With HSE06+D3, we obtain for HfSnSSe$_3$ (P3m1) (under 2 GPa pressure) a computed smallest direct gap of 2.041 eV.
Calculations on Zn2SSe (I-42d) (-1% biaxial strain in the (110) plane) with DD-RSH-CAM yield a computed band gap of 3.36 eV.
With vdW-DF2, we obtain for GaAl$_2$NP$_2$ (Imm2) an electron effective mass of 0.15 m_e.
Calculations on L21 CrCo$_2$Al ((001) plane strained biaxially by +2%) with rSCAN yield a magnetic moment of 0.75 μB/atom. In experiments on unstrained CrCo2Al (Fm-3m), the saturation moment per atom is 0.388 μB.
Calculations on In$_4$AlN$_2$P$_3$ (R3m) with SevenNet-l3i5 (machine-learned potential) yield a bulk modulus of 78 GPa.
With HSE06, we obtain for CuAgZnGeS4 (I-4) a computed band gap of 1.61 eV.
With r2SCAN+rVV10, we obtain for MnAu2Ga (Fm-3m) (+2.4% uniaxial strain along [110]) a density of states within about 0.2 eV of the Fermi level of 0.355 states/eV per atom, a mean Fermi velocity of 9.191 10⁵ m/s, a spin polarisation near the Fermi level of -21.04 % and a largest spin moment on one atom of 4.203 μB.
With HSE06+D3(BJ), we obtain for In$_2$Ga$_2$SSe$_3$ (Pm) a volume of 25.0 Å³/atom.
With PBEsol+D3, we obtain for delafossite CuInO2 (R-3m) a lowest optical phonon at the zone centre (negative if imaginary) of 115.6 cm⁻¹.
With HSE06, we obtain for CsCd$_2$GaSe$_4$ (I-42m) a computed smallest direct gap of 1.111 eV.
With PBEsol, we obtain for SrCaNI (P6$_3$mc) a computed band gap of 2.13 eV.
Calculations on Mg2Cd2SeTe3 (Fmm2) with r²SCAN yield a transverse speed of sound in a polycrystal of 1.763 km/s and an elastic Debye temperature of 184.7 K.
Calculations on CsPbTlCl$_6$ (P312) with HSE06 yield a computed smallest direct gap of 3.236 eV.
With r²SCAN, we obtain for YMgRh$_2$Ge$_2$ (P-3m1) a volume of 17.4 Å³/atom.
Calculations on PdWP2 (P63/mmc) with SOGGA yield a density of states within about 0.2 eV of the Fermi level of 0.235 states/eV per atom.
With r²SCAN, we obtain for vanadium diboride (R-3m) a formation energy of -0.35 eV/atom. Experiment gives VB2 (P6/mmm) a formation enthalpy of -48.7 kcal/mol (298 K).
With PBEsol+D3(BJ), we obtain for Cs₄HFBr₂ (No. 10) (remark: doubtful: it includes the strain energy of another functional's geometry) a formation energy of -1.75 eV/atom.
With r²SCAN, we obtain for lead bromide (P4$_2$/mnm) a volume of 38.6 Å³/atom. Experimentally, PbBr2 (Pnma) has a volume of 30.32 Å³/atom (diffraction).
Calculations on Sr$_2$Mg$_3$CdIn$_2$Sn$_2$ (C2) with PET-OMAD-S (machine-learned potential) yield a volume of 27.0 Å³/atom.
With HSE06, we obtain for Ag$_4$ICl$_3$ (Pm-3m) (remark: doubtful: it includes the strain energy of another functional's geometry) an energy of mixing from AgCl and AgI in the Fm-3m structure of 14.64 meV/atom.
Calculations on YAgSSe (Cmm2) with LDA+SOC yield a hole mass (harmonic mean over directions) of 0.573 m_e.
Calculations on cadmium silicon phosphide (I-42d) ((001) plane strained biaxially by -0.5%) with r²SCAN yield a lattice constant a of 5.665 Å, a lattice constant c of 10.53 Å, a density of 3.978 g/cm³, a mean distance to the nearest neighbour of 2.329 Å, a shortest distance from Cd to its first shell of neighbours of 2.562 Å and a longest distance from Cd to its first shell of neighbours of 2.562 Å. Experiment gives unstrained CdSiP2 (I-42d) a = 5.678 Å. Experiment gives unstrained CdSiP2 (chalcopyrite, I-42d) a density of 4 g/cm³.
Calculations on CsInBr3 (Imm2) with MS0 yield a volume of 45.9 Å³/atom.
With PBEsol, we obtain for K2TaSCl5 (I4mm) (on the lattice of Rb2TaSCl5) a lowest optical phonon at the zone centre (negative if imaginary) of -40.49 cm⁻¹, a mean electronic relative permittivity of 3.318, a long-wavelength refractive index (mean over directions) of 1.822 and a birefringence (extraordinary less ordinary index) of 0.072.